First-principles data

When the TaTcIrAl (110) surface (#216) (13.1-Å-thick slab) is calculated with LDA, the density of states N(E) averaged over approximately EF ± 0.2 eV is 0.437 states/eV per atom.

We ran r2SCAN on a sheet of NbW3S8 (Pm) (1 layer) and found that its E_vac − EF is 5.92 eV.

When K substituting for Ra in RaAl2Te4 (I422) (1 in 4) is calculated with r2SCAN, the lattice constant a is 8.827 Å, the cell length c is 6.715 Å, the mean distance between the dopant and its 8 nearest neighbours is 3.697 Å and the relative variation of the volume per atom is -0.715 %.

When the neutral Cu vacancy in bandylite (H₄CuBO₄Cl) (44 atoms per supercell) is calculated with r2SCAN, the average outward breathing displacement of the defect's nearest neighbours is -0.128 Å and the largest host-atom relaxation distance is 1.012 Å.

We ran PET-OMAD-S (machine-learned potential) on BaAu₂SnSb (#119) and found that its atomic volume is 25.9 Å^3/atom.

When a film, in (001) orientation, of BiF₂Cl (about 14 Å thick, orientation given in the ordered crystal's axes, with hydrogen in place of the outermost fluorine) is calculated with MS-B86bl, the calculated direct gap Eg,dir is 2.748 eV.

When the (001) surface of Ba2In2O5 (C2/m) (5.9 Å film) is calculated with r2SCAN+D3(BJ)-ATM, the surface energy γ is 1.30 J m-2.

When MgLaNi2Si2 (P-3m1) is calculated with SevenNet-l3i5 (machine-learned potential), the Hill shear modulus is 48.35 GPa, the Hill-averaged Young's modulus is 126.6 GPa, the elastic constant C11 is 190.2 GPa, the elastic constant C12 is 85.04 GPa, the elastic constant C13 is 73.57 GPa and the elastic constant C33 is 156.1 GPa.

We ran SevenNet-l3i5 (machine-learned potential) on neutral interstitial O in RhCu₄ (#87) (Rh-rich case, periodic cell with 30 atoms) and found that its E_form is 0.21 eV.

We ran r2SCAN on the Fe₅Co₂Pt₂Ni (110) surface (#99) (5.7-Å-thick slab) and found that its E_vac − EF is 4.86 eV.

When a neutral Sn interstitial in TiSnSe₂Te₂ (#10) (24 atoms per supercell) is calculated with LDA, the density of states N(E) averaged over approximately EF ± 0.4 eV is 0.436 states/eV per atom.

When Fe12Co3Ni (Pm-3m) is calculated with HSE06 (remark: doubtful: it includes the strain energy of another functional's geometry), the E_form is -0.12 eV/atom.

We ran r2SCAN on Zr₆BiSb (#200) and found that its density of states N(E) averaged over approximately EF ± 0.4 eV is 1.249 states/eV per atom.

When the Pb₄CdS₅ (110) surface (#79) (12.9-Å-thick slab) is calculated with HSE06, the calculated Eg is 2.03 eV.

When a Nb-on-Zr substitution in a sheet of Hf₂ZrS₄Se₂ (site fraction 1/4) is calculated with r2SCAN, the ΔE_sub is 2.40 eV.

We ran optB88-vdW on a sheet of HfSnPtS6 (P312) (2 layers) and found that its electron affinity (EA) is 5.12 eV.

When BaTb₂PdO₅ (#127) is calculated with r2SCAN, the calculated largest energy gap near the Fermi level is 1.509 eV and the calculated gap between the highest occupied and lowest unoccupied levels is 0.887 eV.

When the TaRu₅Si₄ (110) surface (#123) (6.2-Å-thick slab) is calculated with SOGGA, the E_vac − EF is 4.79 eV.

When the Tl₂WCl₄Br₂ (110) surface (#12) (11.4-Å-thick slab) is calculated with r2SCAN, the surface energy γ is 0.08 J m-2.

We ran r2SCAN+SOC on a Ge-on-Ga substitution in NbPt₉Ga₂ (#123) (site fraction 1/4) (remark: doubtful: it includes the strain energy of another functional's geometry) and found that its ΔE_sub is 0.97 eV.

When the neutral S vacancy in ordered Mg₀.₅Cd₀.₅S₀.₅Te₀.₅ (#25) (32 atoms per supercell) is calculated with PBEsol, the calculated largest energy gap near the Fermi level is 1.377 eV and the calculated gap between the highest occupied and lowest unoccupied levels is 1.377 eV.

We ran SCAN+rVV10 on Ag2Cu3Al (P2/m) and found that its density of states N(E) averaged over approximately EF ± 0.2 eV is 0.265 states/eV per atom.

When a two-dimensional (2D) nanosheet of TeAsCl is calculated with PBEsol (remark: doubtful), the electron affinity (EA) is 5.13 eV.

When BaCoSi (P4/nmm) is calculated with MACE-MPA-0 (machine-learned potential) (remark: without LO-TO splitting), the highest-frequency Γ mode without LO–TO splitting is 310 cm⁻¹.

We ran r2SCAN on ordered AgAl₀.₅Ga₀.₅Te₂ (#7) and found that its mean Al–neighbor distance (4 nearest neighbors) is 2.665 Å and its mean Ga–neighbor distance (4 nearest neighbors) is 2.685 Å.

We ran r2SCAN on the Pd₆AlSn₂ (101̄0) surface (#189) (12.1-Å-thick slab) and found that its surface energy γ is 1.28 J m-2.

When a two-dimensional (2D) nanosheet of TaPtS₂Se₂ (#8) (number of layers: 4) is calculated with HSE12s, the density of states N(E) averaged over approximately EF ± 0.2 eV is 0.501 states/eV per atom.

When the (010) surface of Ba4SbBr5 (C2/m) (9.8 Å film) is calculated with PBEsol, the calculated direct gap Eg,dir is 1.163 eV.

We ran PBEsol on Ir substituting for W in 2H-WSe2 (P63/mmc) (1 in 8) (remark: doubtful: it includes the strain energy of another functional's geometry) and found that its ΔE_sub is 2.92 eV.

We ran HSE06+D3 on MgPSe₃ (#148) and found that its lattice constant a is 6.372 Å, its cell length c is 20.64 Å, its density is 4.010 g/cm^3, its ⟨dNN⟩ is 2.294 Å and its average interlayer spacing is 6.881 Å. As measured, MgPSe3 (R-3) has a = 6.404, c = 20.194 Å (diffraction).

We ran TM on a neutral Al vacancy (site 3 of 4) in In2Al4AsSb5 (P1) (24-atom cell, from the pure elements) (remark: doubtful: it includes the strain energy of another functional's geometry) and found that its E_form is 2.22 eV.

We ran PBEsol+DMFT on Mg₂NiTe₃ (#182) (remark: not the ground state) and found that its long-time d-shell moment in the paramagnet (maximum over sites) is 0.373 μB, its maximum equal-time d-shell moment is 1.029 μB and its ratio of the quasiparticle effective mass to the band mass is 1.728.